First-principles data

Within HSE06, PdP2 [C2/c] (-2.4% uniaxial strain along [001], other dimensions held) is found to have a calculated minimum direct band gap of 1.528 eV, an E(ε) − E(0) of 11.73 meV atom⁻¹ and a uniaxial tensile stress (negative in compression) of -9.505 GPa. trigonal ZrSSe [P3m1] was studied in vdW-DF, where its calculated minimum direct band gap equals 1.269 eV. tetragonal ordered Cd<sub>0.8</sub>Zn<sub>0.2</sub>Se<sub>0.2</sub>Te<sub>0.8</sub> [I-4m2] (biaxially strained by -2.25% in the (001) plane) was studied in HSE06, where its calculated minimum direct band gap equals 1.434 eV, its E(ε) − E(0) equals 5.053 meV atom⁻¹ and its average in-plane stress (σ<sub>xx</sub> + σ<sub>yy</sub>)/2 (tensile > 0) equals -1.119 GPa. Within DD-RSH-CAM, InGa2N3 [I-4m2] (-1.5% uniaxial strain along [001]) (remark: doubtful: the k-mesh, or the interpolation on it, may be too coarse) is found to have a calculated minimum direct band gap of 1.882 eV. Within DD-r²SCANH, tetragonal CaCsAs [P4/nmm] is found to have a calculated minimum direct band gap of 2.912 eV. tetragonal NOIF<sub>4</sub> [I4cm] (at 3 GPa) was studied in r²SCAN+D3(BJ), where its calculated minimum direct band gap equals 1.275 eV. Within HSE06+D3, SnCl3 [C2/m] (at 2 GPa) (remark: doubtful: the cells may differ in a second way, such as a distortion that only some of them made, so their differences needn't come from the stated change) is found to have a calculated minimum direct band gap of 3.750 eV. monoclinic Pb<sub>2</sub>Na<sub>2</sub>S<sub>3</sub> [C2/m] ([001] axis strained by +1.5%, remaining dimensions unchanged) was studied in HSE06, where its calculated minimum direct band gap equals 2.139 eV. orthorhombic InSbS<sub>3</sub> [Pmn2<sub>1</sub>] (lattice fixed to that of BiSbS<sub>3</sub>) was studied in HSE06+D3(BJ) (remark: doubtful: a control may not isolate what it is meant to, or may not be quite as described), where its calculated minimum direct band gap equals 1.376 eV. monoclinic Ga<sub>2</sub>InSbAs<sub>2</sub> [Cm] was studied in HISS, where its calculated minimum direct band gap equals 0.901 eV. Within PBE0-1/3, rhombohedral SnPbSSe [R3m] is found to have a calculated minimum direct band gap of 1.036 eV. monoclinic ordered Hf<sub>0.5</sub>Zr<sub>0.5</sub>GeO<sub>4</sub> [Cm] (at 15 GPa) was studied in HSE06, where its calculated minimum direct band gap equals 6.083 eV. Cd4SSe3 [Pmn21] (at 4.5 GPa) was studied in HSE06, where its calculated minimum direct band gap equals 1.866 eV. trigonal InCdRbBr<sub>6</sub> [P312] was studied in HSE06, where its calculated minimum direct band gap equals 3.884 eV. Within HSE06, trigonal ordered Cd<sub>0.25</sub>Zn<sub>0.75</sub>Se<sub>0.75</sub>Te<sub>0.25</sub> [P3m1] (uniaxial strain ε = -0.75% along [11-20]) is found to have a calculated minimum direct band gap of 0.675 eV, an E(ε) − E(0) of 0.282 meV atom⁻¹ and a uniaxial tensile stress (negative in compression) of -0.469 GPa. Within r²SCAN+D4, rhombohedral Sb<sub>2</sub>S<sub>2</sub>Te [R-3m] (biaxially strained by +1.5% in the (0001) plane) is found to have a calculated minimum direct band gap of 0.934 eV. tetragonal AgCaN [P4<sub>2</sub>/mmc] was studied in HSE06, where its calculated minimum direct band gap equals 1.223 eV. Within vdW-DF3-opt1, CsMg4PAs2 [P4/mmm] (at 3 GPa) is found to have a calculated minimum direct band gap of 0.994 eV. Within sX-LDA, rhombohedral ordered Mg<sub>0.875</sub>Cd<sub>0.125</sub>O [R-3m] is found to have a calculated minimum direct band gap of 3.893 eV. RbRhTe2 [R-3m] was studied in M06-HF, where its calculated minimum direct band gap equals 5.586 eV. monoclinic ordered K<sub>0.5</sub>Na<sub>0.5</sub>AgC<sub>2</sub>N<sub>2</sub> [P2/m] (at 2 GPa) was studied in HSE06, where its calculated minimum direct band gap equals 4.317 eV. Pb3HgTe4 [Pm] was studied in GW (G0W0@PBEsol), where its calculated minimum direct band gap equals 1.232 eV. In experiments on CdCu2SiS4 (orthorhombic, Pmn21) at ambient pressure, the band gap is 2.45 eV. orthorhombic CdCu<sub>2</sub>SiS<sub>4</sub> [Pmn2<sub>1</sub>] (at 7.5 GPa) was studied in PBEsol, where its calculated minimum direct band gap equals 1.385 eV. KTaF6 [R-3] (on the lattice of TlTaF6) was studied in HSE06, where its calculated minimum direct band gap equals 8.656 eV. Within revM11, trigonal Ca<sub>2</sub>BaSb<sub>2</sub> [P-3m1] is found to have a calculated minimum direct band gap of 6.482 eV. Within LDA, orthorhombic ordered Ba<sub>0.25</sub>Sr<sub>0.5</sub>Ca<sub>0.25</sub>Se [Cmmm] (biaxially strained by +0.75% in the (010) plane) is found to have a calculated minimum direct band gap of 1.760 eV. When Cd0.8Zn0.2Te (alloy, F-43m) is measured, the band gap is 1.57 eV (300 K, optical transmission cut-on). Within HSE06, rhombohedral ordered Cd<sub>0.8</sub>Zn<sub>0.2</sub>Te [R3m] is found to have a calculated minimum direct band gap of 1.522 eV. hexagonal YSeF [P6<sub>3</sub>mc] was studied in HSE06, where its calculated minimum direct band gap equals 3.752 eV. monoclinic In<sub>2</sub>TlCsCl<sub>4</sub> [P2/m] was studied in DD-RSH-CAM, where its calculated minimum direct band gap equals 3.994 eV. Within HSE06, monoclinic ordered K<sub>2</sub>S<sub>0.5</sub>Se<sub>0.5</sub> [C2/m] is found to have a calculated minimum direct band gap of 2.604 eV. Within HSEsol, MgGaBi [F-43m] is found to have a calculated minimum direct band gap of 0.458 eV and a hole conductivity effective mass (directional harmonic mean) of 0.073 m₀. Within HSE06, Pb5SnS5Te [P3m1] (-1% biaxial strain in the (11-20) plane) is found to have a calculated minimum direct band gap of 0.716 eV.